Computed values

Task: estimate the r2SCAN result for iodine incorporated on the selenium sublattice in tetragonal Hf5Se4 [I4/m] (1 in 12).
Answer: unit-cell parameter a 10.46 Å, lattice parameter c 3.517 Å, average distance from the dopant site to its 6 nearest neighbors 2.979 Å and relative change in mean atomic volume 0.968 %

Q: What does r2SCAN give for indium incorporated on the copper sublattice (site 1 of 2) in kesterite Cu2ZnSnSe4 (1 in 8)?
A: The unit-cell parameter a is 5.781 Å, the lattice parameter c is 11.52 Å, the average distance from the dopant site to its 4 nearest neighbors is 2.621 Å and the relative change in mean atomic volume is 4.079 %.

Task: estimate the r2SCAN result for lead incorporated on the zirconium sublattice in orthorhombic SnZrS3 [Pnma] (1 in 8).
Answer: unit-cell parameter a 9.497 Å, unit-cell parameter b 3.769 Å, lattice parameter c 14.04 Å, average distance from the dopant site to its 6 nearest neighbors 2.681 Å and relative change in mean atomic volume 0.567 %

Q: What does r2SCAN give for tetragonal Pd3Au12In [P4/mmm]?
A: The unit-cell parameter a is 4.102 Å and the lattice parameter c is 16.34 Å.

Task: estimate the r2SCAN result for platinum incorporated on the palladium sublattice (site 3 of 5) in tetragonal WPd12Sn3 [P4/mmm] (8.33% Pt).
Answer: unit-cell parameter a 3.964 Å, lattice parameter c 16.05 Å, average distance from the dopant site to its 12 nearest neighbors 2.847 Å and relative change in mean atomic volume 0.156 %

Task: estimate the r2SCAN result for phosphorus incorporated on the oxygen sublattice (site 3 of 4) in monoclinic Ba2VO4 [P21/c] (1 in 16).
Answer: unit-cell parameter a 5.976 Å, unit-cell parameter b 7.970 Å, lattice parameter c 12.00 Å, average distance from the impurity site to its closest neighbour 2.135 Å and relative change in mean atomic volume 3.912 %

Q: What does PBEsol give for manganese incorporated on the vanadium sublattice in cubic V3Cu [Pm-3n] (1 in 24)?
A: The unit-cell parameter a is 4.638 Å, the average distance from the dopant site to its 14 nearest neighbors is 2.674 Å and the relative change in mean atomic volume is -0.726 %.

Task: estimate the r2SCAN result for CaZn4Si3 [P4/mmm].
Answer: unit-cell parameter a 4.239 Å and lattice parameter c 7.757 Å

Q: What does r2SCAN give for copper incorporated on the titanium sublattice (12-fold site) in tetragonal Ti5Te4 [I4/m] (1 in 15)?
A: The unit-cell parameter a is 10.11 Å, the lattice parameter c is 3.826 Å, the average distance from the dopant site to its 12 nearest neighbors is 2.874 Å and the relative change in mean atomic volume is 0.172 %.

Task: estimate the r2SCAN result for cubic SnS2 [Fm-3m].
Answer: unit-cell parameter a 6.431 Å, theoretical density 4.566 g/cm^3, ⟨d_NN⟩ 2.785 Å and average nearest-neighbor distance around Sn (CN = 8) 2.785 Å
As measured, SnS2 (berndtite, P-3m1) has a density of 4.5 g/cm³ (synthetic).

Q: What does r2SCAN give for selenium incorporated on the iodine sublattice in rhombohedral Ba2AgO6I [R-3] (1 in 4)?
A: The unit-cell parameter a is 5.942 Å, the lattice parameter c is 14.46 Å, the average distance from the dopant site to its 6 nearest neighbors is 1.840 Å and the relative change in mean atomic volume is -3.236 %.

Task: estimate the r2SCAN result for silver incorporated on the silicon sublattice in trigonal Mg2SiO4 [P-3m1] (1 in 4).
Answer: unit-cell parameter a 5.968 Å, lattice parameter c 4.894 Å, average distance from the dopant site to its 4 nearest neighbors 2.024 Å and relative change in mean atomic volume 3.693 %

Task: estimate the PBEsol result for La substituting for Sr in Sr2RhPt3Si4 [P-4m2] (1 in 8).
Answer: unit-cell parameter a 4.186 Å, lattice parameter c 10.08 Å, average distance from the dopant site to its 16 nearest neighbors 3.239 Å and relative change in mean atomic volume -0.020 %

Q: What does r2SCAN give for hexagonal Pt2Pd7 [P-62m]?
A: The unit-cell parameter a is 7.651 Å and the lattice parameter c is 2.695 Å.

Task: estimate the r2SCAN result for silicon incorporated on the carbon sublattice (4-fold site) in rhombohedral Al6C3N2 [R-3m] (1 in 12).
Answer: unit-cell parameter a 3.287 Å, lattice parameter c 40.84 Å, average distance from the dopant site to its 4 nearest neighbors 2.241 Å and relative change in mean atomic volume 3.351 %

Q: What does r2SCAN give for gold incorporated on the copper sublattice in orthorhombic CuTa2O6 [Imm2] (1 in 4)?
A: The unit-cell parameter a is 5.662 Å, the unit-cell parameter b is 7.461 Å, the lattice parameter c is 5.284 Å, the average distance from the dopant site to its 5 nearest neighbors is 2.158 Å and the relative change in mean atomic volume is 2.798 %.

Task: estimate the HSE06 result for Co substituting for Ti in geikielite (MgTiO3) [R-3] (1 in 8).
Answer: unit-cell parameter a 5.038 Å, lattice parameter c 13.86 Å, average distance from the dopant site to its 6 nearest neighbors 1.976 Å and relative change in mean atomic volume -0.235 %

Q: What does HSE06 give for tetragonal RaBe2P2 [I4/mmm]?
A: The unit-cell parameter a is 3.780 Å, the lattice parameter c is 13.05 Å, the theoretical density is 5.450 g/cm^3, the ⟨d_NN⟩ is 2.474 Å and the closest atom–atom distance is 2.252 Å.

Q: What does r2SCAN give for orthorhombic Au4CuGa2 [Pbam]?
A: The unit-cell parameter a is 6.099 Å, the unit-cell parameter b is 12.06 Å, the lattice parameter c is 3.167 Å, the theoretical density is 14.13 g/cm^3, the ⟨d_NN⟩ is 2.587 Å and the closest atom–atom distance is 2.544 Å.

Task: estimate the r2SCAN result for monoclinic LiP [P21/c].
Answer: unit-cell parameter a 5.599 Å, unit-cell parameter b 4.948 Å, lattice parameter c 10.24 Å, theoretical density 2.010 g/cm^3, ⟨d_NN⟩ 2.389 Å and interaxial angle β in the conventional cell 118.0 °
When it is measured, a = 5.582, b = 4.94, c = 10.255 Å (on the paper's own axes) and the density is 2.022 g/cm³ (LiAs type, single crystal, X-ray density, X-ray diffraction).

Task: estimate the r2SCAN+rVV10 result for 1T-NbSe2.
Answer: unit-cell parameter a 3.489 Å and lattice parameter c 6.286 Å
Experiment gives it a = 3.53, c = 6.29 Å (CdI2 type, listed with 1050 C).

Task: estimate the PBEsol result for aluminum incorporated on the tin sublattice (4-fold site) in orthorhombic Ca2Pt4ZnSn3 [C222] (1 in 9).
Answer: unit-cell parameter a 5.912 Å, unit-cell parameter b 5.937 Å, lattice parameter c 11.60 Å and average distance from the dopant site to its 4 nearest neighbors 2.504 Å

Task: estimate the r2SCAN result for aluminum incorporated on the silicon sublattice (site 1 of 2) in trigonal HfWSi2C4 [P3m1] (1 in 8).
Answer: unit-cell parameter a 3.236 Å, lattice parameter c 10.94 Å, average distance from the dopant site to its 4 nearest neighbors 2.027 Å and relative change in mean atomic volume 1.016 %

Task: estimate the r2SCAN result for In substituting for Ge in chalcopyrite ZnGeAs2 [I-42d] (1 in 10).
Answer: unit-cell parameter a 5.683 Å, lattice parameter c 11.26 Å, average distance from the dopant site to its 4 nearest neighbors 2.595 Å and relative change in mean atomic volume 1.021 %